With PBEsol, we obtain for BiLiSeTe (Pmn2_1) an orientationally averaged effective hole mass (harmonic average) of 0.585 m₀, a Voigt–Reuss–Hill shear modulus of 14.81 GPa, a polycrystalline Young's modulus (Hill) of 38.11 GPa, a Hill-averaged Poisson ratio of 0.287 and a longitudinal wave velocity of the polycrystalline aggregate of 2.751 km/s.
With PBE+D3, we obtain for Mg-site Bi (site 2 of 2) in CdMg2S6Zn3 (P3m1) (substitution level 1/6) (remark: doubtful) a cell spin magnetic moment of 0.333 μ_B and a maximum local spin moment of 0.172 μ_B.
With HSE06@PBE, we obtain for a neutral Ga-on-Al antisite (site 2 of 4) in Al2AsGaP2 (P1) (24-atom simulation cell) (remark: doubtful) a calculated largest spacing between adjacent energy levels near the Fermi level of 2.229 eV.
With LDA, we obtain for a sheet of Bi3SbTe6 (Cm) (2 layers) a valence band maximum below the vacuum level of 5.16 eV.
Calculations on Al-site Ge (site 6 of 6) in Al12MoNb2Ta (Pmmm) (dopant: Ge, 4.17%) with PBEsol yield an electronic density of states near the Fermi level (within about 0.4 eV) of 0.330 states/eV per atom.
With PBE+D3(BJ), we obtain for a sheet of InGaSe3 (R3m) (1 layer) a formation energy from the elements of -0.46 eV/atom.
Calculations on an ultrathin sheet of β-InSe (layer count 1) with PBE+D3(BJ) yield a calculated electronic band gap of 1.64 eV. In the lab, bulk InSe (P63/mmc) shows a band gap of 1.27 eV (300 K, optical absorption).
With r²SCAN, we obtain for CoPtRu2Si8 (P2/m) an electronic density of states near the Fermi level (within about 0.4 eV) of 0.379 states/eV per atom.
With PBEsol, we obtain for CoFeNi (P3m1) a C12 of 159.2 GPa, a C13 of 113.3 GPa, a C33 of 393.4 GPa, a C44 of 48.70 GPa and a maximum local spin moment of 2.303 μ_B.
With PBEsol, we obtain for NaCl-type CaSe a Voigt–Reuss–Hill shear modulus of 34.69 GPa, a polycrystalline Young's modulus (Hill) of 85.16 GPa, a C11 of 118.6 GPa, a C12 of 18.83 GPa, a C44 of 27.10 GPa and a Hill-averaged Poisson ratio of 0.228.
Calculations on Mg2O6SiSn (R3) with PBEsol yield a static dielectric constant of 10.5.
Calculations on Ge substituting for Al in RuAl2 (P4/mmm) (1 in 16) with SevenNet-0 (machine-learned potential) yield a substitutional energy of 0.24 eV.
Calculations on a neutral missing As atom (site 1 of 2) in As3Ga5P2 (Cm) (30-atom simulation cell) with r²SCAN yield an average outward displacement of the defect's nearest neighbors of -0.181 Å and a maximum displacement of a host atom from its unrelaxed position of 0.566 Å.
Calculations on a sheet of NbWS2Se2 (Pm) (1 layer) with PBE+D3(BJ) yield a calculated electronic band gap of 0.00 eV.
Calculations on a neutral Te vacancy in Zr2S2SeTe (P3m1) (24-atom cell, from the pure elements) with SevenNet-0 (machine-learned potential) (remark: doubtful: it includes the strain energy of another functional's geometry) yield a ΔEf of 1.81 eV.
With PBEsol, we obtain for C2NbTa (P-6m2) a cell volume per atom of 12.9 Å³ per atom.
Calculations on Cu4OS (P-43m) with r²SCAN yield an electron effective mass of 0.21 m₀.
With PBEsol, we obtain for Nb-site Mo in AsNb (I4_1md) (dopant: Mo, 25%) a calculated energy gap between occupied and unoccupied states of 0.000 eV.
With LDA, we obtain for AlAs4Ga3 (Cm) a cell volume per atom of 22.3 Å³ per atom.
With PBEsol, we obtain for a neutral missing Hf atom in a sheet of HfS2Se2Sn (36-atom simulation cell) a work function φ of 5.91 eV.
With r²SCAN, we obtain for MnNi2P2Sc (010) (Pmc2_1) (slab thickness = 20.6 Å) a magnetic moment of 0.65 Bohr magnetons per atom.
Calculations on a neutral missing Te atom (next to 3 Sb) in a sheet of BiMnSbTe4 (28-atom simulation cell) with PBEsol (remark: doubtful) yield a work function φ of 4.22 eV.
With PBEsol, we obtain for a (110)-oriented slab of MgTe (around 12 Å in thickness) a lattice constant a of 4.176 Å, a lattice constant b of 5.906 Å, a mean nearest-neighbor separation of 2.828 Å and a thickness t measured between outermost atomic centres of 10.84 Å.
With PW91, we obtain for Ta substituting for Hf (8-fold site) in Hf3TiO8 (Fmm2) (1 in 6) a maximum local spin moment of 0.446 μ_B.
Calculations on AsIn5P4 (100) (Imm2) (slab thickness = 4.2 Å) with PBE yield a conduction band minimum below the vacuum level of 3.57 eV.
Calculations on N substituting for C (site 1 of 2) in 4H-SiC (P63mc) (25% N) with LDA yield a calculated largest spacing between adjacent energy levels near the Fermi level of 1.604 eV and a calculated energy gap between occupied and unoccupied states of 0.000 eV. Experiment gives undoped SiC (4H, P63mc) a band gap of 3.2 eV (300 K).
Calculations on Lu6TaNbO14 (C2/m) with PBE yield an orientationally averaged effective hole mass (harmonic average) of 2.165 m₀.
With r²SCAN, we obtain for Si-site Al (site 1 of 2) in GeO8Si3 (C2) (substitution level 1/6) a cell spin magnetic moment of 1 μ_B and a maximum local spin moment of 0.167 μ_B.
Calculations on the (001) surface of rock-salt YS (Fm-3m) (5.5 Å film) with r²SCAN yield an electronic density of states near the Fermi level (within about 0.2 eV) of 0.345 states/eV per atom.
With revPBE, we obtain for L11 CuNi (R-3m) (remark: doubtful) an electronic density of states near the Fermi level (within about 0.2 eV) of 0.897 states/eV per atom.
With r²SCAN, we obtain for a neutral missing Si atom (site 2 of 2) in GeN4Si2 (P2_1/m) (relative to the pure elements, supercell of 42 atoms) (remark: doubtful: it includes the strain energy of another functional's geometry) a ΔEf of 12.03 eV.
Calculations on hexagonal Gd2O3 (0001) (slab thickness = 5.8 Å) with PBE (remark: doubtful: it includes the strain energy of another functional's geometry) yield a γ_surf of 0.64 J/m².